* rhombohedral Rh3Li2NaS6 in R-3, +1.6% axial strain in the [0001] direction: vdW-DF-cx (remark: doubtful) electron effective mass 0.39 electron masses
* tetragonal PdMn in P4/mmm, +2% isotropic strain within the (001) plane: DFT-PBEsol (remark: not the ground state) lattice constant a 2.968 Å, density 9.268 g/cm³, mean distance to the nearest neighbour 2.664 Å, shortest distance from Pd to its first shell of neighbours 2.664 Å, longest distance from Pd to its first shell of neighbours 2.968 Å, strain normal to the (001) plane -3.472 %; vs experiment: unstrained PdMn (P4/mmm): a = 2.877, c = 3.585 Å (diffraction)
* Mg6Co4ZnCdSi4 in Cm: DFT-r2SCAN volume 15.2 Å³ per atom
* tetragonal Ga4ZnPd3Sr2 in P-4m2, fixed Sr2Au3ZnGa4 cell: DFT-HSE06 calculated band gap 0.00 eV
* La4As2SbBi in P2/m, +2.4% uniaxial strain along [100]: DFT-r2SCAN lattice constant a 8.003 Å, lattice constant b 4.491 Å, lattice constant c 7.816 Å, density 6.498 g/cm³, mean distance to the nearest neighbour 3.166 Å, shortest distance from As to its first shell of neighbours 3.121 Å
* orthorhombic Zn6Mg2Sr in Immm: r²SCAN+SOC calculated band gap 0.00 eV
* tetragonal Co2RuMgC in P4/mmm: SevenNet-0 (machine-learned potential) (remark: without LO-TO splitting) highest zone-center phonon 549 cm⁻¹
* Sc2Pd2Sn in P4/mbm: DFT-PBEsol elastic constant C33 131.1 GPa, elastic constant C44 45.30 GPa, Poisson's ratio (Hill average) 0.352, longitudinal speed of sound in a polycrystal 4.657 km/s, transverse speed of sound in a polycrystal 2.227 km/s, elastic Debye temperature 282.0 K
* trigonal Al3PtIrMo3 in P3, ordered P3 structure with 58% unlike-atom pairs: DFT-r2SCAN density 10.40 g/cm³, mean distance to the nearest neighbour 2.512 Å, lattice constant a 6.965 Å, lattice constant c 8.622 Å
* monoclinic zirconium trisulphide (ZrS3) in P21/m, +2.25% shear deformation between [001] and [010]: DFT-r2SCAN electron effective mass 0.74 electron masses
* orthorhombic Y4S3O4 in Amm2: SevenNet-l3i5 (machine-learned potential) bulk modulus 89 GPa
* NiPt3 in P4/mmm: OFR2 (remark: not the ground state) magnetic moment 0.43 μB per atom
* rhombohedral SnNbHfS6 in R3: rVV10 lowest optical phonon at the zone centre (negative if imaginary) 52.37 cm⁻¹
* double perovskite tricalcium tungstate, pressure: 1.5 GPa: DFT-PBEsol calculated band gap 3.17 eV; vs experiment: Ca3WO6 (P21/c) at ambient pressure: band gap = 3.6 eV (powder, diffuse reflectance)
* rhombohedral W2ZnY2Pb2O12 in R-3, (0001)-plane biaxial strain: +1%, cell clamped out of plane: DFT-PBEsol electron effective mass 1.73 electron masses
* trigonal ZrSi3CGe3 in P3m1: DFT-r2SCAN density 4.245 g/cm³, mean distance to the nearest neighbour 2.234 Å, lattice constant a 3.843 Å, lattice constant c 12.40 Å, mean distance from the Zr site to its 3 nearest neighbours 2.242 Å
* Pb2CoPO6 in Fm-3m: vdW-DF2 volume 12.2 Å³ per atom
* trigonal ScAgS2 in P3m1: DFT-PBEsol volume 20.1 Å³ per atom
* tetragonal Ni2Pt4PdMnFe4 in P4mm: PET-OMat-S (machine-learned potential) lowest optical phonon at the zone centre (negative if imaginary) 36.41 cm⁻¹
* rhombohedral ZrAg2Cl6 in R-3: rev-vdW-DF2 formation energy -1.34 eV per atom
* orthorhombic AlIn3YN5 in Imm2: DFT-r2SCAN hole mass (harmonic mean over directions) 0.639 m_e, shear modulus (Hill average) 49.62 GPa, Young's modulus (Hill average) 133.5 GPa, Poisson's ratio (Hill average) 0.346, longitudinal speed of sound in a polycrystal 5.967 km/s
* FeAl in Pm-3m, -1% uniaxial strain along [110]: DFT-PBEsol density 6.000 g/cm³, mean distance to the nearest neighbour 2.452 Å, shortest distance from Al to its first shell of neighbours 2.452 Å, longest distance from Al to its first shell of neighbours 2.468 Å, mean transverse strain 0.259 %; vs experiment: unstrained FeAl (Pm-3m): density = 5.56 g/cm³
* YAl3O6 in R-3: MS-B86bl electron effective mass 0.41 electron masses
* orthorhombic Ca4Cs4AsPSb2 in Fmm2: DFT-HSE06 calculated band gap 2.26 eV
* rock-salt cadmium(II) telluride in Fm-3m, +0.8% axial strain in the [001] direction: CHGNet 0.3.0 (machine-learned potential) energy relative to the unstrained cell 0.087 meV/atom, uniaxial stress, positive in tension 0.053 GPa
* Ta6IrRh in Pm-3, on the lattice of Mo6IrRh: DFT-r2SCAN calculated band gap 0.00 eV
* trigonal RhSrO6Cl in P312: TPSS (remark: doubtful: it includes the strain energy of another functional's geometry) formation energy -0.56 eV per atom
* Sc4CoAu2Ga in R-3m: r²SCAN+rVV10 density of states within about 0.2 eV of the Fermi level 0.613 states/eV per atom
* TiPdSi in P-62m: LDA (VWN) density of states within about 0.2 eV of the Fermi level 0.576 states/eV per atom
* orthorhombic Ti5Co6Nb in Cmmm: DFT-r2SCAN magnetic moment 0.54 μB per atom
* CdMg3O4 in R-3m: DFT-PBEsol formation energy -2.31 eV per atom
* tetragonal NiPt2Co3Pd2 in I-4m2, -1.5% isotropic strain within the (100) plane: DFT-HSE06 magnetic moment 1.13 μB per atom